We ran r2SCAN on intermetallic MgV2Ga4 (I4/mmm, no. 139) and found that its a is 6.457 angstrom, its cell length c is 5.170 angstrom, its ρ is 6.242 g/cc and its average nearest-neighbor distance ⟨dNN⟩ is 2.636 angstrom.
We ran MACE-MPA-0+D3(BJ) (machine-learned potential) on H2InI3Br2 (P1, no. 1) and found that its atomic volume is 33.7 Å3/atom.
We ran r2SCAN on zinc lead fluoride (ZnPbF6) (R-3, no. 148) (ε_[1-100] = +1%, uniaxial) and found that its lowest Γ-point phonon frequency excluding acoustic modes (imaginary reported as negative) is 117.9 cm⁻¹.
When Cd3HgS3Te (Pc) is calculated with PET-OMat-S (machine-learned potential), the atomic volume is 28.6 Å3/atom.
When Li3Cl2At (Imm2, no. 44) is calculated with rev-vdW-DF2, the K0 is 20 GPa.
We ran r2SCAN on Ba2Sr2P2O (I4/mmm, no. 139) and found that its ΔEf is -1.80 eV/atom.
When CsRbNaAlH6 (F-43m, no. 216) is calculated with PBEsol, the ε∞ (isotropic average) is 3.711, the n∞ (orientational average) is 1.926 and the refractive index difference ne − no is 0.000.
When intermetallic YPb2 (Cmcm, no. 63) is calculated with LDA, the lowest Γ-point phonon frequency excluding acoustic modes (imaginary reported as negative) is 38.60 cm⁻¹.
When intermetallic GaAl5 (P-3m1, no. 164) is calculated with HSE06, the calculated energy band gap is 0.00 eV.
When kesterite Cu2ZnSnSe4 (I-4) is calculated with LDA, the ΔEf is -0.37 eV/atom. Experiment gives Cu2ZnSnSe4 (I-4) a formation enthalpy of -392 kJ/mol (calorimetry of direct synthesis from the elements).
We ran r2SCAN on intermetallic MgLa3Y2 (P4/mmm, no. 123) (remark: doubtful: it relaxed to a cell whose proportions differ from the given one's by over 8%) and found that its K0 is 32 GPa.
We ran LDA on intermetallic HfRhCuAl (F-43m, no. 216) and found that its density of states within about 0.2 eV of the Fermi energy is 0.589 states/eV per atom and its average Fermi velocity is 4.158 10⁵ m/s.
When TiTa2AlC2 (P63/mmc) is calculated with r2SCAN, the electron-phonon resistivity at 300 K is 20.2 micro-ohm cm.
We ran SevenNet-0 (machine-learned potential) on Ta3VWCr (Imm2) and found that its G_Hill is 29.74 GPa, its Hill-averaged Young's modulus is 85.20 GPa, its ω_max(Γ) of the simulation cell is 189.2 cm⁻¹, its energy relative to the composition-weighted average of Ta4WCr and V4WCr in their P4/mmm forms is 49.63 meV/atom, its ν_VRH is 0.432 and its longitudinal wave velocity of the polycrystalline aggregate is 4.180 km/s.
When lithium strontium phosphide (LiSrP) (P-6m2, no. 187) is calculated with SG4 (remark: without LO-TO splitting), the highest Γ-point phonon frequency is 440 cm⁻¹.
We ran r2SCAN on tungsten vanadium carbide (W3VC4) (Amm2, no. 38) and found that its λep is 0.455 and its mean free path of electrons at room temperature is 5.623 nm.